Simulation summary

Zn6CdMgO8 (space group #6) by AM05 -> volume 12.5 Å³ per atom
TeO2 (space group #96) by PBE+D3(BJ) -> volume 14.8 Å³ per atom; vs experimental value: volume = 14.66 Å³/atom (diffraction)
Al3AsP2O12 (space group C2) by MACE-MPA-0+D3(BJ) (machine-learned potential) -> volume 13.3 Å³ per atom
white tin (Sn) by GFN1-xTB (tight binding) -> volume 22.3 Å³ per atom; vs experimental value: volume = 27.06 Å³/atom (298 K, diffraction)